Calculated properties

Task: estimate the r²SCAN result for CdMnSi (space group P4/nmm) (remark: not the ground state).
Answer: density 6.325 g/cc, nearest-neighbor distance averaged over all atoms 2.554 Å, a-axis length 4.053 Å, c-axis lattice parameter 6.246 Å and average Cd-site bond length (9 nearest neighbors) 2.909 Å

Task: estimate the optB88-vdW result for Al2NP (space group Cm).
Answer: directionally averaged hole effective mass (harmonic mean) 0.454 m₀

Task: estimate the PET-OMat-S (machine-learned potential) result for CuAl2S3I (space group Cm).
Answer: frequency of the lowest Γ-point optical mode (negative values denote imaginary frequencies) 44.41 cm⁻¹

Q: What does PBEsol give for MgZnO2 (space group C2/m)?
A: The directionally averaged hole effective mass (harmonic mean) is 1.026 m₀.

Task: estimate the TASK result for B6NP5 (space group Pmm2).
Answer: computed E_g (direct) 1.213 eV

When AgAlS2 (I-42d) is measured, the band gap is 3.13 eV (single crystal, room-temperature gap).
Task: estimate the PBEsol result for AgAlS2 (space group Aem2).
Answer: computed E_g 0.73 eV

Q: What does r²SCAN give for Sc2Au2Zn3 (space group C2/m) (-1.2% biaxial strain parallel to (100))?
A: The density of states within about 0.2 eV of the Fermi energy is 0.506 states/eV per atom, the total energy per atom referenced to zero strain is 2.312 meV per atom and the direction-averaged in-plane stress σ_ip (positive for tension) is -1.717 GPa.

Task: estimate the MACE-MPA-0 (machine-learned potential) result for VCu2 (space group Cmcm).
Answer: θ_D^el 362.1 K

Task: estimate the r2SCAN+rVV10 result for GaAlSe2 (space group P-6m2).
Answer: strong-absorption onset (α = 10 μm⁻¹) 3.076 eV, R(589 nm) 23.89 %, RI at 589 nm 2.911, optical extinction coefficient at a wavelength of 589 nm 0.060, RI at 193 nm 1.801 and optical extinction coefficient at a wavelength of 193 nm 2.271

Task: estimate the rev-vdW-DF2 result for Hf2SnS4Se2 (space group P3m1) (+1.5% (0001) biaxial strain, out-of-plane dimension fixed).
Answer: strong-absorption onset (α = 10 μm⁻¹) 1.778 eV, R(589 nm) 39.71 %, RI at 589 nm 4.065, optical extinction coefficient at a wavelength of 589 nm 1.147, RI at 193 nm 1.846 and optical extinction coefficient at a wavelength of 193 nm 2.425

Q: What does r²SCAN give for BiNi2GaO6 (space group R3)?
A: The density is 7.709 g/cc, the nearest-neighbor distance averaged over all atoms is 1.957 Å, the a-axis length is 5.151 Å, the c-axis lattice parameter is 13.84 Å and the average Bi-site bond length (6 nearest neighbors) is 2.347 Å.

Q: What does PBEsol give for CuPtF6 (space group P-1)?
A: The θ_D^el is 223.6 K.

Q: What does PET-MAD-S 1.6 (machine-learned potential) give for C3Ge12Si (space group R3m)?
A: The frequency of the lowest Γ-point optical mode (negative values denote imaginary frequencies) is 34.80 cm⁻¹.

Task: estimate the TASK result for Ba3HfMn2O9 (space group P-3m1) (+1.5% shear deformation between [0001] and [11-20]).
Answer: largest local spin magnetic moment μ_spin 3.083 Bohr magnetons

Task: estimate the mBEEF result for Zr3IrCoNiAl3 (space group P-62c).
Answer: formation energy per atom -0.79 eV atom⁻¹

Q: What does PBEsol+DMFT give for Hf2Ir2Co2InPb (space group P-4m2) (fixed Hf2Ir2Co2InGa cell)?
A: The computed E_g is 0.00 eV.